DFT results

crystal, symmetry, case, method, volume [Å³/atom], experimental value
cubic Sc2NiCu, Fm-3m, -, GGA-PBE, 16.6, -
monoclinic GdP5, P2_1/m, -, r²SCAN, 20.7, volume = 20.33 Å³/atom (diffraction)
PdTeO3, C2/m, -, r2SCAN+rVV10, 15.2, -
Mg2IrH7, Fm-3m, -, r²SCAN, 7.3, -
K2NbOBr4, P4mm, -, r2SCAN+rVV10, 28.9, -
CrP2, C2/c, -, r²SCAN, 15.2, -
rhombohedral RbLuO2, R-3m, -, r²SCAN, 16.2, volume = 15.98 Å³/atom (diffraction)
tetragonal TiVAl, I4mm, ISPIN = 1, r²SCAN, 15.2, -
hexagonal Li4C2H3, P-6m2, -, r²SCAN, 7.0, -
trigonal ScBe2C2, P-3m1, -, r²SCAN, 9.1, -
trigonal PbThI6, P-31c, -, r2SCAN+rVV10, 44.4, -
LiWH4, I41/amd, -, r²SCAN, 6.8, -
tetragonal BaMgBiAs, I4/mmm, -, r2SCAN+rVV10, 30.1, -
tetragonal PdPtZn6, P4/mmm, -, r²SCAN, 13.9, -
orthorhombic Sr3In4Pb, Cmcm, -, r2SCAN+rVV10, 31.0, -
SbSeS, R3m, -, GGA-PBEsol, 23.9, -